Computed values

| formula | symmetry | system | method | remark | result | observed |
|---|---|---|---|---|---|---|
| monoclinic Li2WO3(TeO3) | P2_1/c | - | optB86b-vdW | - | cell volume per atom 12.1 Å³/atom | volume 12.21 Å³/atom (293 K, diffraction) |
| LiI | Fm-3m | - | r2SCAN0 | - | lattice constant a 6.006 Å | a = 6 Å (rock salt, X-ray diffraction) |
| defect chalcopyrite CdGa2S4 | I-4 | r²SCAN-relaxed geometry | HSE06 with spin-orbit coupling | - | theoretical smallest valence-to-conduction band separation at the same k-point 3.27 eV | smallest direct gap 3.44 eV (direct, optical absorption) |
| orthorhombic alpha-CuSCN | - | - | revPBE | - | heat of formation 0.22 eV/atom | - |
| Nd3Ga3Ge2O10S3 | P-62c | - | r2SCAN0 | - | cell volume per atom 15.2 Å³/atom | - |
| monoclinic GaCl3 | C2/m | - | optB86b-vdW | - | theoretical energy gap 3.90 eV | - |
| LaAu2Ge2 | I4/mmm | - | vdW-DF3-opt2 | - | heat of formation -0.62 eV/atom | - |
| hcp Zn | - | - | r2SCAN+rVV10 | - | aggregate shear modulus 47.6 GPa; E_iso 121 GPa; isotropic Poisson's ratio 0.269; elastic stiffness constant C11 209 GPa; elastic stiffness constant C12 52.4 GPa; elastic stiffness constant C13 71.8 GPa | shear modulus 41.9 GPa (hcp, polycrystal, 293 K), Young's modulus 105 GPa (hcp), Poisson's ratio 0.249 (hcp, polycrystal, 293 K), C11 161 GPa (hcp, single crystal, 298 K), C12 36.4 GPa (single crystal, 300 K), C13 50 GPa (hcp (Mg type), single crystal) |
| SeO2 | P42/mbc | - | vdW-DF-cx | - | heat of formation -0.73 eV/atom | formation enthalpy -225.4 kJ/mol (tetragonal, 298.15 K) |
| cubic KZnF3 | - | - | RPBE | - | aggregate shear modulus 29.1 GPa; E_iso 75.0 GPa; isotropic Poisson's ratio 0.288; elastic stiffness constant C11 94.6 GPa; elastic stiffness constant C12 41.1 GPa; elastic stiffness constant C13 41.1 GPa | shear modulus 39.2 GPa (Voigt average of measured elastic constants), Poisson's ratio 0.289 (cubic perovskite, 295 K, Hill average of measured single-crystal elastic constants, ultrasonic pulse), C11 134.5 GPa, C12 52.7 GPa |
| tarapacaite (K2CrO4) | - | structure relaxed with r2SCAN+D4 | r2SCAN | of the electrons alone, at long wavelengths | optical refractive index 1.65; refractive index anisotropy (Δn) 0.0180 | refractive index 1.74 (rhombic, at 589 nm) |
| monoclinic KCu4AsS4 | P2_1 | - | revPBE+D3 | - | cell volume per atom 18.2 Å³/atom | volume 19.65 Å³/atom (293 K, diffraction) |